Computed values

We ran r2SCAN on the Fe3NiP2(100) surface (space group Pmn2_1) (7.0 Å film) (remark: doubtful: it includes the strain energy of another functional's geometry) and found that its surface formation energy is 1.83 J/m2.
When the Ga2Al3As2Sb3(010) surface (space group Cm) (8.5 Å film) is calculated with PBE, the IP is 4.89 eV.
When a sheet of GaS (space group R-3m) (2 layers) is calculated with r2SCAN+rVV10, the electron affinity χ is 3.75 eV.
When Mg substituting for In in LuAu2In (space group Fm-3m) (1 in 8) is calculated with PBEsol, the substitution energy is -0.47 eV.
When the ordered Ga0.2Al0.8As(010) surface (space group Cm) (8.0 Å film) is calculated with PET-OMat-S (machine-learned potential), the surface formation energy is 0.68 J/m2.
We ran RPBE on the CoAg(11-20) surface (space group P-6m2) (5.4 Å film) and found that its total magnetic moment per atom is 0.88 μ_B/atom.
When the Pt3In2(0001) surface (space group P6_3/mmc) (20.6 Å film) is calculated with PBEsol (remark: doubtful), the N(E) within ~0.2 eV of EF is 0.321 states/eV per atom.
When a neutral V_Ga center in Ga2Al2SbPAs2 (space group Fmm2) (32-atom cell, from the pure elements) is calculated with PBEsol, the formation enthalpy is 3.12 eV.
We ran PBEsol on Y3HoN4 (space group Pm-3m) and found that its V/N is 14.2 Å³/atom.
We ran HSE03 on a sheet of ordered PtSe0.25S1.75 (space group P3m1) (3 layers) and found that its calculated bandgap energy is 0.82 eV.
We ran PBEsol on Hf2Sn2Te3SSe4 (space group P1) (remark: doubtful: it includes the strain energy of another functional's geometry) and found that its formation energy referenced to the C2 phases of HfSnS2Se2 and HfSnTe2Se2 is 2.203 meV per atom.
When a sheet of MoSSe (space group Cm) (2 layers) is calculated with LDA (remark: doubtful), the IP is 4.82 eV.
We ran HSE06@PBE on a Ta_Nb center (3-fold site) in KLiNb2O6 (space group P1) (1 in 6) and found that its calculated widest band gap in the vicinity of the Fermi level is 5.986 eV and its calculated energy separation between the highest filled and lowest empty states is 5.986 eV.
We ran PBE on a P_S center (6-fold site) in CsFeS2 (space group Imm2) (1 in 16) and found that its net spin magnetisation per cell is 1 Bohr magnetons and its highest spin magnetic moment among all atomic sites is 2.691 Bohr magnetons.
We ran PET-OMat-S (machine-learned potential) on the PdAuSn2(11-20) surface (space group P-3m1) (8.3 Å film) and found that its surface formation energy is 0.64 J/m2.
When a sheet of rhombohedral Sb2Se3 (2 layers) is calculated with PBE+D3(BJ), the cleavage energy Ecl is 0.43 J/m2.
We ran CHGNet 0.3.0 (machine-learned potential) on the V2ZnAl(110) surface (space group P4/mmm) (5.5 Å film) and found that its surface formation energy is 1.26 J/m2.
We ran r2SCAN+D4 on BiSbAsPO8 (space group Pm) and found that its harmonic average of the effective mass of holes over crystal directions is 0.928 m_e.
We ran rev-vdW-DF2 on RbSrAu10 (space group P6/mmm) (remark: doubtful: it includes the strain energy of another functional's geometry) and found that its formation energy from the elements is -0.30 eV atom⁻¹.
We ran MACE-MPA-0 (machine-learned potential) on RuCoPdNiSi8 (space group Cm) and found that its V/N is 14.4 Å³/atom.
When the MgCu2TiO4(010) surface (space group C2/m) (7.6 Å film) is calculated with MACE-MPA-0 (machine-learned potential), the surface formation energy is 0.94 J/m2.
We ran PW91 on the LaSi2TaO8(100) surface (space group I-4m2) (10.3 Å film) (remark: doubtful: it includes the strain energy of another functional's geometry) and found that its surface formation energy is 0.45 J/m2.
We ran PBE on GaAl5P5As (space group Cm) and found that its Voigt–Reuss–Hill shear modulus is 46.39 GPa and its modulus of elasticity (Hill average) is 116.4 GPa.
When ordered Ge0.5Sn0.5O2 (space group C2) is calculated with HSE06@PBE, the calculated bandgap energy is 4.14 eV.
We ran HSEsol on the ordered Hf0.5Ti0.5O2(100) surface (space group I-4m2) (7.8 Å film) and found that its calculated bandgap energy is 4.57 eV. As measured, Hf0.5Ti0.5O2 (orthorhombic, Pbcn) has an optical gap of 3.42 eV (film, annealed, indirect allowed transition, XPS Hf:Ti 0.38:0.62, optical absorption).
We ran PET-OMAD-S+D3(BJ) (machine-learned potential) on cubic Cs2AgSbCl6 and found that its V/N is 28.4 Å³/atom. When it is measured, the volume is 30.32 Å³/atom (213 K, diffraction).
When Zr8CN7 (space group Fm-3m) is calculated with WC, the calculated bandgap energy is 0.00 eV.
We ran PBE on a (110) slab of coloradoite (HgTe) (9.2 Å film) (remark: doubtful: it includes the strain energy of another functional's geometry) and found that its surface formation energy is 0.09 J/m2.
When the AlNbO4(100) surface (space group Cmmm) (9.5 Å film) is calculated with PBE, the work function φ is 6.63 eV.
We ran PBE on the (10-10) surface of InGaN2 (space group R-3m) (4.6 Å film) and found that its surface formation energy is 1.24 J/m2.
When a neutral V_Li center in LiSr4Mg (space group I422) (24-atom cell) is calculated with PBE, the N(E) within ~0.4 eV of EF is 1.020 states/eV per atom.
When the MgGeN2(11-20) surface (space group R-3m) (8.9 Å film) is calculated with PBEsol, the electron affinity χ is 3.79 eV.